Calculated properties

At the PBEsol level, ordered In0.5Ga0.25Al0.25Sb0.25As0.75 (space group Pmm2) (uniaxial strain ε = +1% along [010]) shows a volume of 26.9 Å³/atom. According to PBEsol, BaTiO3 (barium titanium oxide) (space group Amm2) has a volume of 12.8 Å³/atom. Experimentally, it has a volume of 12.87 Å³/atom (diffraction). According to r2SCAN, InAl2N3 (indium aluminum nitride) (space group P3m1) (in the unit cell of GaAl2N3) has a theoretical smallest direct gap of 1.988 eV. At the PBE level, CrMnB8 (chromium manganese boride) (space group C2/m) (uniaxial strain ε = -1.2% along [100]) shows a volume of 7.3 Å³/atom. At the PBEsol level, LaSb2 (lanthanum antimonide) (space group Cmcm) (+0.5% (001) biaxial strain) shows a longest distance from La to its first shell of neighbours of 3.674 Å and a strain normal to the (001) plane of -0.474 %. According to optB86b-vdW, KBiZr2O6 (potassium bismuth zirconium oxide) (space group Pmm2) (remark: doubtful) has an electron effective mass of 1.36 m_e. According to PBEsol, Ta3V7Si6 (tantalum vanadium silicide) (space group P-62m) (in the unit cell of Ta3V7Ge6) has a mean distance to the nearest neighbour of 2.523 Å and a mean distance from the Si site to its 11 nearest neighbours of 2.656 Å. According to PBE, ordered CoGe0.125Si0.875 (space group Pm) has a spin polarisation near the Fermi level of -15.54 % and a largest spin moment on one atom of 0.359 μB. At the PET-OMAD-S (machine-learned potential) level, Y3InGa2N6 (space group P3m1) shows an elastic constant C44 of 37.18 GPa. According to PBEsol, ordered Sc0.5Al0.25In0.25N (space group Pmm2) (-1.6% (001) biaxial strain) (remark: doubtful) has an electron effective mass of 0.54 m_e. At the PBE level, Ga8P7As (space group F-43m) (+0.75% biaxial strain in the (111) plane) (remark: doubtful) shows a mean in-plane stress, positive in tension of 1.338 GPa. According to WC, ZrCo6Ge6 (space group P6/mmm) (+1.6% biaxial strain in the (11-20) plane) has a density of states within about 0.4 eV of the Fermi level of 0.816 states/eV per atom, an energy relative to the unstrained cell of 8.051 meV/atom and a mean in-plane stress, positive in tension of 5.943 GPa. At the PBEsol level, Ba3ZrHf2O9 (barium zirconium hafnium oxide) (space group P-3m1) shows a volume of 14.5 Å³/atom. According to PBEsol, HfSnSi2O8 (space group Pmmm) has a lowest optical phonon at the zone centre (negative if imaginary) of -210.1 cm⁻¹, a mean electronic relative permittivity of 4.254 and a long-wavelength refractive index (mean over directions) of 2.062. At the PBEsol level, Rh2MnSi (rhodium manganese silicide) (space group Fm-3m) shows a volume of 12.9 Å³/atom. At the PBE level, Hf2TaS5Se (space group P3m1) shows a density of states within about 0.2 eV of the Fermi level of 0.272 states/eV per atom. At the PBE level, G-phase Ti6Co16Si7 shows a largest spin moment on one atom of 0.000 μB. According to PET-OMAD-S (machine-learned potential), In3Ga2AlAs6 (indium gallium aluminum arsenide) (space group Cm) has a bulk modulus of 58 GPa. According to PBEsol, ordered In0.5Ga0.5Sb (space group P3m1) (remark: doubtful) has a shear modulus (Hill average) of 24.05 GPa, a Young's modulus (Hill average) of 61.41 GPa, an elastic constant C11 of 79.67 GPa, an elastic constant C12 of 30.93 GPa, an elastic constant C13 of 23.65 GPa and an elastic constant C33 of 97.66 GPa. At the LDA level, CdSnO2 (cadmium tin oxide) (space group P4/nmm) (under an applied pressure of 2 GPa) shows a hole mass (harmonic mean over directions) of 0.843 m_e. According to PBE, LaPt2B2C (space group I4/mmm) has a density of 11.43 g/cm³, a mean distance to the nearest neighbour of 1.966 Å, a lattice constant a of 3.897 Å, a lattice constant c of 10.76 Å and a mean distance from the Pt site to its 4 nearest neighbours of 2.291 Å. As measured, it has a = 3.868 Å. According to PET-OMat-S (machine-learned potential), HfSi2O6 (space group C222) (+3% shear strain between [001] and [100]) has an energy relative to the unstrained cell of 0.436 meV/atom and a shear stress of 0.473 GPa. At the PBEsol level, KSrCO3F (space group P-6m2) (+3% uniaxial strain along [0001]) shows a lowest optical phonon at the zone centre (negative if imaginary) of 71.37 cm⁻¹, a mean electronic relative permittivity of 2.351, a long-wavelength refractive index (mean over directions) of 1.533 and a birefringence (extraordinary less ordinary index) of -0.123. As measured, unstrained KSrCO3F (P-6m2) has a size of the birefringence of 0.1049 (at 1064 nm, refractive indices measured at five wavelengths). At the PBE level, wurtzite GaSb (in the unit cell of AlSb) shows a mean distance to the nearest neighbour of 2.691 Å and a mean distance from the Ga site to its 4 nearest neighbours of 2.693 Å.